Computed values

| crystal | space group | case | functional | volume [Å^3/atom] | measured |
|---|---|---|---|---|---|
| CuAu-ordered copper indium disulfide | P-4m2 | - | PET-OMat-S+D3(BJ) (machine-learned potential) | 21 | CuInS2 (I-42d): volume 21.22 Å³/atom (diffraction) |
| Pb3SrO4 | Cmmm | - | MACE-MPA-0 (machine-learned potential) | 18 | - |
| copper germanium selenide | Cc | - | PBEsol | 21 | volume 21.48 Å³/atom (293 K, diffraction) |
| Pd3Ag | Pm-3m | -2.25% biaxial strain in the (001) plane | HSE06 | 15 | - |
| MgTe | F-43m | - | PET-MAD-S 1.6 (machine-learned potential) | 34 | MgTe (P63mc): volume 32.42 Å³/atom (diffraction) |
| Fr2Cs3NaH6 | Cm | - | r2SCAN | 30 | - |
| kotulskite (palladium monotelluride) | P6_3/mmc | (10-10)-plane biaxial strain: +1.2% | LDA | 21 | unstrained PdTe (P63/mmc): volume 21.17 Å³/atom (diffraction) |
| Ti6InBi | P-6m2 | - | HSE06 | 18 | - |